Simulation summary

## AlB2-type scandium diboride
r²SCAN results
density of states within about 0.2 eV of the Fermi level: 0.281 states/eV per atom
mean Fermi velocity: 6.309 10⁵ m/s
Drude plasma energy (mean over directions): 5.589 eV
Drude plasma energy (in the basal plane): 5.712 eV
Drude plasma energy (along c): 5.337 eV
resistivity times mean free path, ρλ (mean over directions): 10.53 10⁻¹⁶ Ω m²

## TaW₂ [I4/mmm], in the unit cell of TaNi₂
PBE results
density of states within about 0.2 eV of the Fermi level: 0.478 states/eV per atom
mean Fermi velocity: 8.077 10⁵ m/s

## ordered Ta₀.₅Nb₀.₅Ru [P4/mmm]
PBE results
density of states within about 0.2 eV of the Fermi level: 0.901 states/eV per atom
mean Fermi velocity: 3.815 10⁵ m/s

## WSiC₂ [P6₃mc]
LDA results
density of states within about 0.2 eV of the Fermi level: 0.355 states/eV per atom

## merenskyite (palladium ditelluride), +2.4% (0001) biaxial strain, out-of-plane dimension fixed
PBE results
density of states within about 0.2 eV of the Fermi level: 0.497 states/eV per atom
mean Fermi velocity: 5.894 10⁵ m/s
energy relative to the unstrained cell: 12.78 meV/atom
mean in-plane stress, positive in tension: 3.144 GPa

## CoAl₄ [I4/m]
PBEsol results
density of states within about 0.2 eV of the Fermi level: 0.469 states/eV per atom
Drude plasma energy (mean over directions): 5.120 eV
Drude plasma energy (in the basal plane): 4.377 eV
Drude plasma energy (along c): 6.351 eV
resistivity times mean free path, ρλ (mean over directions): 12.05 10⁻¹⁶ Ω m²
resistivity times mean free path, ρλ (in the basal plane): 15.17 10⁻¹⁶ Ω m²

## Nb2GaC MAX phase [P63/mmc]
PBE results
density of states within about 0.2 eV of the Fermi level: 0.428 states/eV per atom

## GaSbBP₃ [P3m1]
LAK results
density of states within about 0.2 eV of the Fermi level: 0.274 states/eV per atom

## Ta₂W₃ [R-3m]
PBE results
density of states within about 0.2 eV of the Fermi level: 0.404 states/eV per atom

## LaCu₂Si₂ [I4/mmm]
PBEsol results
density of states within about 0.2 eV of the Fermi level: 0.284 states/eV per atom
Drude plasma energy (mean over directions): 4.951 eV
Drude plasma energy (in the basal plane): 4.914 eV
Drude plasma energy (along c): 5.025 eV
resistivity times mean free path, ρλ (mean over directions): 14.97 10⁻¹⁶ Ω m²
resistivity times mean free path, ρλ (in the basal plane): 16.03 10⁻¹⁶ Ω m²

## TiCd [P4/nmm], +1% equibiaxial strain in (001)
rev-vdW-DF2 results
density of states within about 0.2 eV of the Fermi level: 0.692 states/eV per atom
mean Fermi velocity: 3.246 10⁵ m/s
mean in-plane stress, positive in tension: 1.407 GPa

## ordered In₀.₅Ga₀.₅SbN₂ [I-4]
PBEsol results
density of states within about 0.2 eV of the Fermi level: 0.371 states/eV per atom

## TaGa3 [I4/mmm], on the lattice of TaAl3
vdW-DF results
density of states within about 0.2 eV of the Fermi level: 0.236 states/eV per atom

## fcc iridium
PBEsol results
density of states within about 0.2 eV of the Fermi level: 0.888 states/eV per atom
mean Fermi velocity: 8.101 10⁵ m/s
Drude plasma energy (mean over directions): 10.70 eV
resistivity times mean free path, ρλ (mean over directions): 3.707 10⁻¹⁶ Ω m²
measured: Ir (Fm-3m): product of resistivity and mean free path = 3.8 10⁻¹⁶ Ω m² (film, 295 K, by Fuchs' model, Fuchs-Sondheimer fit of resistivity against thickness)

## hcp osmium, +1.6% (0001) biaxial strain, out-of-plane dimension fixed
r²SCAN results
density of states within about 0.2 eV of the Fermi level: 0.596 states/eV per atom
mean Fermi velocity: 7.899 10⁵ m/s
energy relative to the unstrained cell: 21.68 meV/atom
mean in-plane stress, positive in tension: 14.82 GPa

## ZrNbC [R3m]
PBEsol results
density of states within about 0.2 eV of the Fermi level: 0.670 states/eV per atom
mean Fermi velocity: 3.822 10⁵ m/s
shear modulus (Hill average): 42.04 GPa
Young's modulus (Hill average): 116.6 GPa
elastic constant C11: 302.1 GPa
elastic constant C12: 117.0 GPa

## alpha-scandium, -1.5% strain applied along the [0001] axis
PBEsol results
density of states within about 0.2 eV of the Fermi level: 1.849 states/eV per atom
mean Fermi velocity: 2.552 10⁵ m/s
Drude plasma energy (mean over directions): 4.058 eV
Drude plasma energy (in the basal plane): 3.304 eV
Drude plasma energy (along c): 5.249 eV
resistivity times mean free path, ρλ (mean over directions): 8.567 10⁻¹⁶ Ω m²

## TaIrRh₂ [P4/mmm]
PBEsol results
density of states within about 0.2 eV of the Fermi level: 0.455 states/eV per atom
mean Fermi velocity: 5.678 10⁵ m/s
shear modulus (Hill average): 187.5 GPa
Young's modulus (Hill average): 469.4 GPa
elastic constant C11: 497.4 GPa
elastic constant C12: 237.2 GPa

## Ti₄Mo₂CN [P-3m1]
PBEsol results
density of states within about 0.2 eV of the Fermi level: 0.861 states/eV per atom

## beryllium (Be) [P6₃/mmc]
AM05 results
density of states within about 0.2 eV of the Fermi level: 0.068 states/eV per atom

## A15 Ti₃Ir
WC results
density of states within about 0.2 eV of the Fermi level: 1.353 states/eV per atom

## AlB2-type yttrium disilicide, in the unit cell of YGa₂
LDA results
density of states within about 0.2 eV of the Fermi level: 0.624 states/eV per atom
mean Fermi velocity: 6.734 10⁵ m/s

## Ti₂NbRu₃ [P4/mmm]
PBE results
density of states within about 0.2 eV of the Fermi level: 0.591 states/eV per atom

## MoRu₂Al [Fm-3m]
PBE+SOC results
density of states within about 0.2 eV of the Fermi level: 0.896 states/eV per atom
mean Fermi velocity: 2.507 10⁵ m/s

## delta-titanium(II) hydride
WC results
density of states within about 0.2 eV of the Fermi level: 0.565 states/eV per atom
mean Fermi velocity: 1.940 10⁵ m/s

## hcp hafnium metal
WC results
density of states within about 0.2 eV of the Fermi level: 0.798 states/eV per atom

## perovskite-type YRh₃B
r²SCAN results
density of states within about 0.2 eV of the Fermi level: 0.674 states/eV per atom

## PbSiGe2 [P-4m2], on the lattice of SnSiGe2
LDA results
density of states within about 0.2 eV of the Fermi level: 0.071 states/eV per atom

## AlB2-type hafnium diboride [P6/mmm], -0.8% strain applied along the [0001] axis
LDA (VWN) results
density of states within about 0.2 eV of the Fermi level: 0.102 states/eV per atom

## nickel trialuminide (NiAl₃) [P-6m2]
PBEsol results
density of states within about 0.2 eV of the Fermi level: 0.428 states/eV per atom
shear modulus (Hill average): 25.99 GPa
Young's modulus (Hill average): 72.05 GPa
elastic constant C11: 139.9 GPa
elastic constant C12: 84.99 GPa
elastic constant C13: 77.19 GPa
measured: NiAl3 (Pnma): Young's modulus = 138 GPa (single crystal, whisker, along its axis, median)

## hcp technetium [P6₃/mmc]
r²SCAN results
density of states within about 0.2 eV of the Fermi level: 0.940 states/eV per atom
mean Fermi velocity: 5.265 10⁵ m/s
Drude plasma energy (mean over directions): 8.330 eV
Drude plasma energy (in the basal plane): 7.722 eV
Drude plasma energy (along c): 9.428 eV
resistivity times mean free path, ρλ (mean over directions): 4.877 10⁻¹⁶ Ω m²

## ScAu₂Mg [Fm-3m]
PBEsol results
density of states within about 0.2 eV of the Fermi level: 0.508 states/eV per atom
mean Fermi velocity: 7.394 10⁵ m/s
shear modulus (Hill average): 38.32 GPa
Young's modulus (Hill average): 102.8 GPa
elastic constant C11: 137.5 GPa
elastic constant C12: 93.09 GPa